HSE06 gives cuprous chromite (Cmcm) (3 GPa) a maximum site-projected spin moment of 2.830 μ_B. As measured, CuCrO2 (R-3m) has an ordered moment of 2.8 μB (for Cr, give or take 0.2, the largest moment of an elliptical helix, at 5 K, by neutron diffraction, on a single crystal). PBEsol predicts that AlZn2MgCa (I-4m2) has a bulk modulus B of 54 GPa. PBEsol predicts that Au3YGe (P4mm) has a ΔHf of -0.50 eV per atom. PBEsol gives Ru3HfB (Pm-3m) (remark: without LO-TO splitting) a highest-frequency Γ mode without LO–TO splitting of 655 cm^-1.